{"formula": "triclinic RbVOBr3Cl", "sg": "P1", "xc": "r2SCAN meta-GGA", "energy of formation [eV per atom]": -1.7}
{"formula": "HfZrZn2", "sg": "Fm-3m", "xc": "DFT (PBEsol)", "energy of formation [eV per atom]": -0.3}
{"formula": "tetragonal YOF", "xc": "DFT (PBEsol)", "energy of formation [eV per atom]": -3.9, "measured": "YOF (R-3m): formation enthalpy -1235 kJ/mol (powder, 298 K, oxide melt drop solution calorimetry)"}
{"formula": "tetragonal TaZr2C3", "sg": "P4/nmm", "xc": "DFT (PBEsol)", "energy of formation [eV per atom]": -0.9}
{"formula": "monoclinic PtCl2Br2", "sg": "P2/m", "xc": "HSE06+D3(BJ)", "remark": "doubtful", "energy of formation [eV per atom]": -0.5}
{"formula": "rhombohedral Ge2InSbSe5", "sg": "R3m", "xc": "DFT-LDA", "energy of formation [eV per atom]": -0.3}
{"formula": "monoclinic CdTlGaSe2Te2", "sg": "C2", "xc": "r2SCAN meta-GGA", "energy of formation [eV per atom]": -0.5}
{"formula": "trigonal LuSnSbO6", "sg": "P312", "xc": "vdW-DF2", "energy of formation [eV per atom]": -2.3}
{"formula": "stannite Cu2ZnSiTe4", "sg": "I-42m", "xc": "PET-OMAD-S (machine-learned potential)", "energy of formation [eV per atom]": -0.1}
{"formula": "tetragonal Ag2CuSnS4", "sg": "I-4", "xc": "r2SCAN+SOC", "energy of formation [eV per atom]": -0.3}
{"formula": "monoclinic Ge2BiGaTe5", "sg": "Cm", "xc": "optB88-vdW", "remark": "doubtful: it includes the strain energy of another functional's geometry", "energy of formation [eV per atom]": -0.1}
{"formula": "orthorhombic Mg2Zn2STeSe2", "sg": "Pmm2", "xc": "r2SCAN meta-GGA", "energy of formation [eV per atom]": -1.1}
{"formula": "orthorhombic Cu2SiS3", "sg": "Imm2", "xc": "PBEsol+D3", "energy of formation [eV per atom]": -0.6}
{"formula": "tetragonal TaWRu4Rh2", "sg": "P4/mmm", "xc": "HSE06 hybrid DFT", "remark": "doubtful: it includes the strain energy of another functional's geometry", "energy of formation [eV per atom]": -0.3}
{"formula": "In4PAsSb2", "sg": "Amm2", "xc": "AM05", "energy of formation [eV per atom]": -0.1}
{"formula": "orthorhombic TaTiN2", "sg": "Pmn2_1", "xc": "r2SCAN meta-GGA", "energy of formation [eV per atom]": -1.2}
{"formula": "SrLi2SiTe4", "sg": "I222", "xc": "DFT (PBEsol)", "energy of formation [eV per atom]": -0.8}
{"formula": "Ti2Ta3WC3", "sg": "P3m1", "xc": "DFT (PBEsol)", "energy of formation [eV per atom]": -0.6}
{"formula": "rhombohedral CaSc2HfO6", "sg": "R-3", "xc": "DFT (PBEsol)", "energy of formation [eV per atom]": -3.5}
{"formula": "monoclinic Zr2N2O", "sg": "C2/m", "xc": "DFT-LDA", "remark": "doubtful: it includes the strain energy of another functional's geometry", "energy of formation [eV per atom]": -2.4}
{"formula": "Ta3MoAsP3", "sg": "Amm2", "xc": "PET-OMAD-S (machine-learned potential)", "energy of formation [eV per atom]": -0.8}
{"formula": "Ta2Mo3W", "sg": "Cmmm", "xc": "r2SCAN+SOC", "energy of formation [eV per atom]": -0.2}
{"formula": "orthorhombic Rb2NaKH4", "sg": "Cmmm", "xc": "DFT (PBEsol)", "energy of formation [eV per atom]": -0.2}
{"formula": "hexagonal LiBaAs", "sg": "P-6m2", "xc": "WC", "energy of formation [eV per atom]": -1.0}
{"formula": "tetragonal YSi2NbO8", "sg": "I-4", "xc": "DFT-LDA", "remark": "doubtful: it includes the strain energy of another functional's geometry", "energy of formation [eV per atom]": -3.3}
{"formula": "TlHBr", "sg": "Immm", "xc": "r2SCAN meta-GGA", "energy of formation [eV per atom]": -0.7}
{"formula": "monoclinic TiTa5", "sg": "C2/m", "xc": "MACE-MPA-0 (machine-learned potential)", "energy of formation [eV per atom]": 0.0}
{"formula": "Ta2W", "sg": "I4/mmm", "xc": "RPA@r2SCAN", "energy of formation [eV per atom]": -0.1}
{"formula": "rhombohedral AgCd2Ga", "sg": "R3m", "xc": "PET-MAD-S 1.6 (machine-learned potential)", "energy of formation [eV per atom]": 0.0}
{"formula": "rhombohedral Ta3Nb3Ir2", "sg": "R32", "xc": "WC", "remark": "doubtful: it includes the strain energy of another functional's geometry", "energy of formation [eV per atom]": -0.5}
{"formula": "LaAgAu2", "sg": "I4/mmm", "xc": "mBEEF", "energy of formation [eV per atom]": -0.7}
{"formula": "rhombohedral Cd5SSe3Te", "sg": "R3m", "xc": "DFT-LDA", "energy of formation [eV per atom]": -0.4}